Calculated properties

| Compound | Space group | Case | experimental value | Theory | Remark | Bulk elastic modulus [GPa] |
|---|---|---|---|---|---|---|
| YSm | P6<sub>3</sub>/mmc | - | - | GGA-PBEsol | not the ground state | 29 |
| MgGaInO4 | Imma | - | - | MACE-MPA-0+D3(BJ) (machine-learned potential) | - | 153 |
| GaAlP<sub>2</sub> | P4/mmm | - | - | PBE+D3 | - | 98 |
| Pb2SeTe | P4/mmm | at 1.5 GPa | - | r²SCAN | - | 53 |
| Nb<sub>2</sub>S<sub>5</sub> | I4/mmm | - | - | SevenNet-l3i5 (machine-learned potential) | - | 53 |
| Ga2AlAs3 | I-4m2 | - | - | PW91 | - | 64 |
| NbRuSr<sub>2</sub>O<sub>6</sub> | P4/mmm | - | - | MACE-MPA-0 (machine-learned potential) | - | 153 |
| Zn<sub>2</sub>CdMgTe<sub>4</sub> | Pm | - | - | MACE-MPA-0+D3(BJ) (machine-learned potential) | - | 45 |
| Sn<sub>2</sub>GeSiO<sub>8</sub> | Pmmm | - | - | rigid-ion Morse (force field) | - | 251 |
| Ga3AlN2P2 | P3m1 | - | - | PET-OMat-S (machine-learned potential) | - | 98 |
| wurtzite cadmium(II) telluride | - | - | CdTe (F-43m): bulk modulus = 42.1 GPa | PET-OMat-S (machine-learned potential) | - | 32 |
| Be<sub>2</sub>HgS<sub>3</sub> | P6<sub>3</sub>mc | - | - | GGA-PBE | - | 72 |
| rocksalt indium(III) nitride | Fm-3m | in the ZrN lattice | unstrained InN (Fm-3m): bulk modulus = 170 GPa | PET-OMat-S (machine-learned potential) | - | 215 |
| BiSbSe<sub>2</sub>Te | R3m | - | BiSbSe2Te (alloy, R-3m): bulk modulus = 46.5 GPa (high-pressure X-ray diffraction) | LDA | - | 45 |
| AlCoMnNb | F-43m | - | - | GGA-PBE | - | 204 |
| Cd<sub>3</sub>HgS<sub>3</sub>Se | P3m1 | - | - | optB88-vdW | - | 56 |
| rock-salt HfN | Fm-3m | - | bulk modulus = 306 GPa (rock salt) | LAK | - | 277 |
| InGaAlSb3 | Cm | - | - | MACE-MPA-0 (machine-learned potential) | - | 47 |
| gallium(III) phosphide | P6<sub>3</sub>/mmc | - | GaP (F-43m): bulk modulus = 88.7 GPa | optB88-vdW | - | 39 |
| lithium selenogallate | I-42d | - | - | GGA-PBE | - | 36 |
| Pd<sub>4</sub>Au | R-3m | - | - | PET-OMAD-S (machine-learned potential) | - | 184 |
| AlNi<sub>2</sub>W | Fm-3m | - | - | PET-OMat-S (machine-learned potential) | - | 210 |
| BaPbZr2O6 | Pmm2 | - | - | MACE-MPA-0 (machine-learned potential) | - | 137 |
| cubic tungstic oxide | - | - | WO3 (P21/c): bulk modulus = 27 GPa | r2SCAN+SOC | - | 256 |
| W<sub>3</sub>NbS<sub>7</sub>Se | P3m1 | - | - | GFN1-xTB (tight binding) | - | 59 |
| AlFeLa<sub>2</sub>O<sub>6</sub> | R-3 | - | - | PET-OMat-S (machine-learned potential) | - | 68 |
| beryllium selenate | I-4 | - | - | GGA-PBEsol | - | 30 |
| TiMo3S8 | P-6m2 | - | - | GFN1-xTB (tight binding) | doubtful: it relaxed to a cell whose proportions differ from the given one's by over 8% | 54 |
| simple cubic elemental silicon | - | - | Si (Fd-3m): bulk modulus = 98 GPa (isothermal) | PET-OMAD-S (machine-learned potential) | - | 99 |
| wurtzite mercuric selenide | P6<sub>3</sub>mc | - | HgSe (zincblende, F-43m): bulk modulus = 51.7 GPa | PBE+D3(BJ) | - | 48 |
| Sr3MgO4 | P4/mmm | - | - | SevenNet-0 (machine-learned potential) | - | 85 |
| marcasite-type osmium diphosphide | - | - | - | r²SCAN | - | 225 |